Computed values

- Cd4In6O12Te (#217): PBEsol (remark: doubtful) mean electronic dielectric constant ε∞ 5.086, polarization-averaged long-wavelength refractive index 2.255
- scheelite-type yttrium orthovanadate: PBEsol mean atomic volume 11.6 A^3/atom; vs measured: YVO4 (I41/amd): volume 13.28 Å³/atom (diffraction)
- K3RbBeSb2 (R3m): PBEsol (remark: without LO-TO splitting) maximum zone-center phonon frequency (no LO-TO splitting) 707 cm-1
- CaCdSi (#194): PBEsol lowest zone-centre optic mode frequency (negative when imaginary) -107.3 cm-1
- Ag2Rb2Se4Ti (#21): rMS-RPBEl heat of formation -0.92 eV atom⁻¹
- ordered In0.2Al0.8As0.6Sb0.4 (#44): PBEsol (remark: without LO-TO splitting) maximum zone-center phonon frequency (no LO-TO splitting) 353 cm-1
- Ag2InBS4 (I-4): HSE06 calculated band-gap energy 2.15 eV
- ordered PbSe0.8Te0.2 (#166): HISS+SOC calculated minimum vertical band gap 0.233 eV